RuSi4P4 (P1) | DFT (r2SCAN) | ΔEf -0.41 eV per atom
SrSi₂ (strontium disilicide) (P6₃mc) | r2SCAN+D3(BJ) (remark: doubtful: it includes the strain energy of another functional's geometry) | ΔEf -0.42 eV per atom [expt.: SrSi2 (I41/amd): formation enthalpy = -120.9 kJ/mol (298 K, Knudsen effusion mass spectrometry and weight loss)]
TaNb₂Au₆Ga₃ (Cmmm) | SOGGA | ΔEf -0.16 eV per atom
Sc2C (Fd-3m) | DFT (PBEsol) | ΔEf -0.50 eV per atom
Nb2CdCl6 (C2/m) | DFT (LDA) | ΔEf -1.57 eV per atom
YNbO4 (Cmmm) | SevenNet-l3i5+D3(BJ) (machine-learned potential) | ΔEf -2.97 eV per atom
ZrVP (P-62m) | DFT (r2SCAN) (remark: doubtful) | ΔEf -1.18 eV per atom
VNi5 (P4/mmm) | DFT (PBEsol) | ΔEf -0.07 eV per atom
GaAlBi2 (R3m) | rSCAN (remark: doubtful: it includes the strain energy of another functional's geometry) | ΔEf -0.04 eV per atom
MoAlB₄ (P6/mmm) | RPA@r2SCAN | ΔEf -0.17 eV per atom
Ba₃SnO₄ (I4/mmm) | r2SCAN+rVV10 | ΔEf -2.26 eV per atom
Cs₂HfCl₄Br₂ (I4/mmm) | SevenNet-l3i5 (machine-learned potential) | ΔEf -1.98 eV per atom
V2RhGa (P4/mmm) | MS-PBEl | ΔEf -0.42 eV per atom
CsIrS2 (P63/mmc) | optB88-vdW | ΔEf -0.84 eV per atom
Na₂Ga₂SSe₃ (R3m) | HSE06+D3(BJ) (remark: doubtful: it includes the strain energy of another functional's geometry) | ΔEf -0.11 eV per atom
Ir₂Cu₃Al₃ (P-62m) | SCAN+rVV10 (remark: doubtful: it includes the strain energy of another functional's geometry) | ΔEf -0.54 eV per atom